DFT results

LDA run on intermetallic CaIrGa₃ (I4mm) finished: E_f = -0.53 eV atom⁻¹
GGA-PBEsol run on Ta₂NbSi₂ (tantalum niobium silicide) (P4/mbm) finished: E_f = -0.63 eV atom⁻¹
r²SCAN run on intermetallic YCu₂Al (R3̄m) finished: E_f = -0.39 eV atom⁻¹
PET-OMAD-S (machine-learned potential) run on ordered AlP₀.₆Sb₀.₄ (R3m) finished: E_f = -0.32 eV atom⁻¹
r²SCAN run on intermetallic HfZnGa₂ (P4/mmm) finished: E_f = -0.42 eV atom⁻¹
GGA-PBEsol run on BeCu₂GeS₄ (I4̄2m) finished: E_f = -0.53 eV atom⁻¹
r2SCAN+rVV10 run on FeB-type ZrSi finished: E_f = -1.01 eV atom⁻¹; vs measured: formation enthalpy -37 kcal/mol (FeB type, 298 K)
PET-OMAD-S (machine-learned potential) run on SrMg5Bi4 (P-3m1) finished: E_f = -0.43 eV atom⁻¹
WC run on Mg₃Be₃Se₄Te₂ (P3m1) (remark: doubtful: it includes the strain energy of another functional's geometry) finished: E_f = -0.78 eV atom⁻¹
HSE06 run on intermetallic SrMgAgBi (F4̄3m) (remark: doubtful: it includes the strain energy of another functional's geometry) finished: E_f = -0.36 eV atom⁻¹
optB88-vdW run on ordered Hg₀.₂₅Mg₀.₇₅O (P4̄m2) finished: E_f = -2.34 eV atom⁻¹
vdW-DF-C09 run on intermetallic Pt₃Zn₂Al (Cmmm) finished: E_f = -0.78 eV atom⁻¹
HSE06 run on K₂SrGeCl₆ (R3) (remark: doubtful: it includes the strain energy of another functional's geometry) finished: E_f = -1.86 eV atom⁻¹
SCAN run on Pb₆S₅Te (C2/m) (remark: doubtful: it includes the strain energy of another functional's geometry) finished: E_f = -0.57 eV atom⁻¹
r²SCAN run on Ga₃Al₂N₃Sb₂ (R3m) finished: E_f = -0.39 eV atom⁻¹
GGA-PBEsol run on ZrInSb₂ (zirconium indium antimonide) (Amm2) finished: E_f = -0.39 eV atom⁻¹
MACE-MPA-0 (machine-learned potential) run on Cd4SnSb (P4/mmm) finished: E_f = 0.03 eV atom⁻¹
GGA-PBEsol run on Tb₂O₂S (P3̄m1) finished: E_f = -3.20 eV atom⁻¹; vs measured: formation enthalpy -1763 kJ/mol, or -3.654 eV/atom (powder, average of compiled experimental values)
HSE06 run on GaAlNAs (Cc) finished: E_f = -0.60 eV atom⁻¹
optB88-vdW run on CuYSe₂ (copper yttrium selenide) (P3m1) finished: E_f = -1.03 eV atom⁻¹
PET-OMat-S (machine-learned potential) run on CsRb₂P (cesium rubidium phosphide) (Fm3̄m) finished: E_f = -0.10 eV atom⁻¹
r²SCAN run on MoNi4 (R-3m) finished: E_f = 0.16 eV atom⁻¹
MS-B86bl run on SrCdO₂ (strontium cadmium oxide) (P4/mmm) finished: E_f = -1.72 eV atom⁻¹
r²SCAN run on BaMgIn3 (I-4m2) finished: E_f = -0.50 eV atom⁻¹
WC run on Ag₂PbSe₂O₈ (R3̄m) (remark: doubtful: it includes the strain energy of another functional's geometry) finished: E_f = -0.59 eV atom⁻¹
HSE06 run on K₄Au₄Se₂TeS (Imm2) finished: E_f = -0.80 eV atom⁻¹
RPA@r2SCAN run on D022 TaAl3 (I4/mmm) finished: E_f = -0.35 eV atom⁻¹; vs measured: formation enthalpy -0.247 eV/atom (298 K, Knudsen effusion mass spectrometry)
AM05 run on intermetallic Hf₅Cr (P4/mmm) (remark: doubtful: it includes the strain energy of another functional's geometry) finished: E_f = 0.15 eV atom⁻¹
PET-MAD-S 1.6 (machine-learned potential) run on CuAuZnGeS₄ (I4̄) finished: E_f = -0.44 eV atom⁻¹
r²SCAN run on ordered MoSi₀.₅Ge₀.₅ (Cmmm) finished: E_f = 0.13 eV atom⁻¹
rVV10 run on GaB₂Sb₃ (Imm2) finished: E_f = 0.33 eV atom⁻¹
MS2 run on HfNbCGa (P6₃mc) (remark: doubtful: it includes the strain energy of another functional's geometry) finished: E_f = -0.71 eV atom⁻¹